{"formula": "CrB-type yttrium monosilicide", "xc": "PBE", "lattice constant a [Å]": 4.280, "lattice constant b [Å]": 10.56, "lattice constant c [Å]": 3.837, "density [g/cm³]": 4.481, "mean distance to the nearest neighbour [Å]": 2.728, "shortest distance from Si to its first shell of neighbours [Å]": 2.503, "experiment": "a = 4.26, b = 10.53, c = 3.83 Å (orthorhombic Cmcm, 300 K, powder XRD, on the paper's own axes), density 4.5 g/cm³ (Bf)"}
{"formula": "Al3BAs4", "sg": "R3m", "xc": "SCAN", "hole mass (harmonic mean over directions) [m_e]": 0.227}
{"formula": "NdMn2Si2", "sg": "I4/mmm", "xc": "LAK", "density of states within about 0.2 eV of the Fermi level [states/eV per atom]": 0.605, "spin polarisation near the Fermi level [%]": -34.70, "largest spin moment on one atom [μB]": 2.698, "experiment": "ordered moment 2.83 μB (for Nd, 1.6 K, neutron diffraction)"}
{"formula": "CaFeOS", "sg": "Cmc21", "case": "external pressure of 8 GPa", "xc": "revTPSS", "net moment [μB per atom]": 0.00}
{"formula": "ordered Sn0.25Si0.25Ge0.5", "sg": "P3m1", "case": "-2.4% [11-20] uniaxial strain", "xc": "PBE", "mean transverse strain [%]": 0.546}
{"formula": "cubic tricesium antimonide", "case": "+2.4% axial strain along [110] at fixed cross-section", "xc": "PBEsol", "remark": "doubtful", "mean electronic relative permittivity": 8.115, "long-wavelength refractive index (mean over directions)": 2.849, "experiment": "unstrained Cs3Sb (phase not stated): refractive index 0.378 (at 206 nm)"}
{"formula": "NaLaPb2O6", "sg": "P4/mmm", "xc": "MACE-MPA-0 (machine-learned potential)", "lowest optical phonon at the zone centre (negative if imaginary) [cm⁻¹]": -123.8}
{"formula": "NaLiMn4S8", "sg": "F-43m", "xc": "MACE-MPA-0 (machine-learned potential)", "energy of formation [eV per atom]": -0.71}
{"formula": "lonsdaleite (carbon)", "sg": "P63/mmc", "case": "+2% (0001) biaxial strain", "xc": "PBEsol", "mean electron mass [electron masses]": 0.38, "experiment": "unstrained C (diamond, Fd-3m): electron mass 0.386 m_e (single crystal, conductivity, time-resolved cyclotron resonance)"}
{"formula": "CoMnP", "sg": "P-62m", "xc": "MACE-MPA-0 (machine-learned potential)", "bulk modulus [GPa]": 147}
{"formula": "TaTiSi2", "sg": "Pmmm", "xc": "PBE", "remark": "without LO-TO splitting", "top optical phonon [cm⁻¹]": 388}
{"formula": "Ca3P2", "sg": "P-3m1", "xc": "PET-MAD-S 1.6 (machine-learned potential)", "energy of formation [eV per atom]": -1.32, "experiment": "Ca3P2 (phase not stated): formation enthalpy -506 kJ/mol, or -1.05 eV/atom (single crystal, 298 K)"}
{"formula": "InGa2AlO6", "sg": "R3", "case": "-1% [0001] uniaxial strain", "xc": "MACE-MPA-0 (machine-learned potential)", "volume [Å³ per atom]": 10.3}
{"formula": "CsSrFe4As4", "sg": "C2/m", "xc": "rSCAN", "density of states within about 0.2 eV of the Fermi level [states/eV per atom]": 0.588, "spin polarisation near the Fermi level [%]": 3.42, "largest spin moment on one atom [μB]": 2.307}
{"formula": "K4NaMnO4", "sg": "Pmmn", "xc": "PBE+U", "lattice constant a [Å]": 7.922, "lattice constant b [Å]": 8.246, "lattice constant c [Å]": 5.986}
{"formula": "Bi2AlFeO6", "sg": "R3", "case": "-3% [0001] uniaxial strain", "xc": "WC", "remark": "not the ground state", "volume [Å³ per atom]": 11.5}
{"formula": "tungsten(IV) selenide", "case": "two-dimensional structure", "xc": "HSE06", "computed band gap [eV]": 2.22}
{"formula": "K3CrF7", "sg": "P4/mbm", "xc": "PBE", "remark": "doubtful: the gap is so narrow that the bands may be crossed or inverted", "computed band gap [eV]": 0.10}
{"formula": "ordered Ge0.1Si0.9", "sg": "R3m", "case": "-1% [1-100] uniaxial strain", "xc": "SevenNet-0 (machine-learned potential)", "energy relative to the unstrained cell [meV/atom]": 0.807, "uniaxial stress, positive in tension [GPa]": -1.249}
{"formula": "NiCu", "sg": "Cmmm", "case": "external pressure of 12 GPa", "xc": "PBE", "lattice constant a [Å]": 2.577, "lattice constant b [Å]": 4.069, "lattice constant c [Å]": 4.083, "density [g/cm³]": 9.483, "mean distance to the nearest neighbour [Å]": 2.408, "shortest distance from Ni to its first shell of neighbours [Å]": 2.408}
{"formula": "Na2ZnSnO4", "sg": "P1", "xc": "r2SCAN0", "computed band gap [eV]": 4.18}
{"formula": "lead nickel tungstate", "sg": "Fm-3m", "case": "+2% [001] uniaxial strain", "xc": "r²SCAN", "remark": "doubtful", "hole mass (harmonic mean over directions) [m_e]": 0.700}
{"formula": "Al5C3As", "sg": "P63mc", "xc": "PBEsol", "energy of formation [eV per atom]": -0.04}
{"formula": "tetragonal silver indium disulfide", "case": "-3% (110) biaxial strain", "xc": "r²SCAN", "volume [Å³ per atom]": 23.9, "experiment": "unstrained AgInS2 (I-42d): volume 24.16 Å³/atom (diffraction)"}
{"formula": "ordered Cd0.5Zn0.5Te", "sg": "P3m1", "xc": "PBE", "density [g/cm³]": 5.475, "mean distance to the nearest neighbour [Å]": 2.729, "lattice constant a [Å]": 4.510, "lattice constant c [Å]": 7.457, "mean distance from the Te site to its 4 nearest neighbours [Å]": 2.775}
{"formula": "TaW2PtSe8", "sg": "P-6m2", "xc": "PET-OMat-S (machine-learned potential)", "remark": "doubtful: it includes the strain energy of another functional's geometry", "energy of formation [eV per atom]": -0.42}
{"formula": "Al3NP2", "sg": "P3m1", "case": "+3% (0001) biaxial strain", "xc": "SevenNet-l3i5+D3(BJ) (machine-learned potential)", "energy relative to the unstrained cell [meV/atom]": 15.14, "mean in-plane stress, positive in tension [GPa]": 4.965}
{"formula": "CrMoN3F3", "sg": "Cm", "xc": "MS2", "net moment [μB per atom]": 0.12}
{"formula": "rock-salt YBi", "sg": "Fm-3m", "xc": "PBE", "density [g/cm³]": 7.797, "mean distance to the nearest neighbour [Å]": 3.166, "lattice constant a [Å]": 6.331, "mean distance from the Bi site to its 6 nearest neighbours [Å]": 3.166, "experiment": "a = 6.256 Å (NaCl type)"}
{"formula": "Mn3Fe3Sn2", "sg": "P-6m2", "xc": "PBE", "remark": "doubtful: it includes the strain energy of another functional's geometry", "energy of formation [eV per atom]": 0.10}
{"formula": "Al5P2As2Sb", "sg": "Imm2", "xc": "PBEsol", "remark": "doubtful", "hole mass (harmonic mean over directions) [m_e]": 0.394}
{"formula": "SnSSe", "case": "two-dimensional structure, under an in-plane biaxial strain of +3%", "xc": "PBE+D3", "hole mass (harmonic mean over directions) [m_e]": 0.570}